We ran MS2 on PrNi5 (space group P6/mmm) and found that its unit cell dimension a is 4.915 Å and its c-axis length is 3.900 Å. Measurements on it find a = 4.971, c = 3.972 Å (diffraction).